Computed values

## SSeSn [P-6m2], at the lattice parameters of WSSe
HSE results
theoretical electronic band gap: 0.00 eV
observed: SSeSn (alloy, P-3m1): band gap = 1.59 eV (nanostructure, diffuse reflectance)

## F<sub>3</sub>SnTl [Pm-3m], under 3 GPa
GGA-PBEsol results
average volume per atom: 18.8 Å^3/atom

## InGaSe2, sheet, +1.5% biaxial strain in its plane
HSE results
remark: doubtful
CBM depth below vacuum: 4.43 eV

## HfTa2MoC4 [R3m]
MACE-MPA-0 (machine-learned potential) results
heat of formation: -0.57 eV per atom

## AgF<sub>3</sub>Li<sub>2</sub> [Immm], under 4.5 GPa
PBE0@PBE results
theoretical minimum direct energy gap: 5.391 eV

## β-MoGe2 [I4/mmm], -0.5% biaxial strain in the (001) plane
GGA-PBEsol results
average volume per atom: 14.7 Å^3/atom
observed: unstrained MoGe2 (Pnma): volume = 15.65 Å³/atom (diffraction)

## Ni3Ag3Sn2 [Pmm2], -0.5% biaxial strain in the (010) plane
GGA-PBEsol results
unit-cell parameter a: 4.411 Å
cell parameter along the b axis: 5.708 Å
c: 4.824 Å
density: 10.08 g/cm3
mean nearest-neighbour distance: 2.706 Å
shortest Ni–neighbor distance in the first coordination shell: 2.660 Å

## copper thiophosphate [Pm], ε<sub>biax</sub> = +1.6% in the (001) plane
r²SCAN results
longest Cu bond length in the first coordination shell: 2.384 Å
strain along the (001) plane normal: -1.305 %

## AuZr<sub>2</sub> [I4/mmm]
GGA-PBEsol results
density of electronic states g(E) within roughly 0.2 eV on either side of the Fermi level: 0.521 states/eV per atom
⟨v<sub>F</sub>⟩: 4.385 10⁵ m/s

## GeSiO4 [Cmmm], +2% uniaxial strain along [010]
PET-MAD-S 1.6 (machine-learned potential) results
remark: without LO-TO splitting
ω<sub>max</sub>(Γ): 870 cm⁻¹

## GeIn<sub>2</sub>O<sub>7</sub>Si [Cm], ε<sub>biax</sub> = -1.2% in the (010) plane
GGA-PBE results
average volume per atom: 12.8 Å^3/atom

## CuAu-I Al<sub>0.5</sub>Ga<sub>0.5</sub>As
GGA-PBE results
average volume per atom: 23.6 Å^3/atom

## B2 cesium chloride, ε<sub>biax</sub> = -0.75% in the (001) plane
GGA-PBE results
elastic strain energy: 0.486 meV per atom
mean in-plane stress σ<sub>∥</sub> (positive = tensile): -0.276 GPa

## Cd<sub>2</sub>Hg<sub>2</sub>O<sub>3</sub>S [P4/mmm]
GGA-PBEsol results
unit-cell parameter a: 3.556 Å
density: 9.481 g/cm3
mean nearest-neighbour distance: 2.309 Å

## AsGa<sub>2</sub>In<sub>3</sub>P<sub>4</sub> [R3m]
r²SCAN results
directionally averaged hole effective mass (harmonic mean): 0.144 m_e

## Ga4TeSeS2, sheet, +4% biaxial strain in its plane
PBEsol+D3(BJ) results
electron band mass: 0.18 m_e